Simulation summary

| Formula | Space group | Case | Theory | Remark | Result | lab value |
|---|---|---|---|---|---|---|
| Sr2Ca2Sb2S | I4/mmm | - | DFT-PBEsol | doubtful | mean electronic relative permittivity 10.04; long-wavelength refractive index (mean over directions) 3.168 | - |
| orthorhombic Sr2SnBi2 | Immm | - | BLYP | doubtful: it includes the strain energy of another functional's geometry | formation energy -0.68 eV/atom | - |
| V2PdAg | P4/mmm | - | DFT-PBEsol | - | elastic constant C13 140.4 GPa; elastic constant C33 288.9 GPa; elastic constant C44 114.5 GPa; Poisson's ratio (Hill average) 0.313 | - |
| cubic MnAu2Sn | Fm-3m | +1.5% [111] uniaxial strain | MS2 | - | computed band gap 0.00 eV | - |
| cubic MgHfNi4 | F-43m | -1.2% biaxial strain parallel to (001) | OFR2 | - | volume 12.7 Å³/atom | - |
| rhombohedral LiYTi2O6 | R3 | +1% [11-20] uniaxial strain, lateral dimensions fixed | DFT (r2SCAN) | - | computed smallest direct gap 3.571 eV | - |
| hexagonal Ga2S3 | P61 | - | DFT-PBEsol | - | hole mass (harmonic mean over directions) 0.761 m_e | - |
| tetragonal CoPt2 | I41/amd | ferromagnetic (110) sheets with alternating magnetization | DFT (r2SCAN) | - | volume 14.2 Å³/atom | - |
| hcp In | - | - | WC | - | computed band gap 0.00 eV | In (I4/mmm): band gap 0 eV (a metal, no gap) |
| tetragonal HfZrCoSi2 | I-4m2 | - | PBEsol+DMFT | - | largest lasting moment of a d shell in the paramagnet 0.526 μB; largest instantaneous moment of a d shell 1.507 μB; mass enhancement of the quasiparticles 1.402 | - |
| ZnAg2Mn2O6 | R-3 | - | hybrid DFT (HSE06) | - | formation energy -1.17 eV/atom | - |
| tetragonal Rb2TeO2F4 | I4/m | -1.5% [100] uniaxial strain | hybrid DFT (HSE06) | - | computed band gap 5.38 eV | - |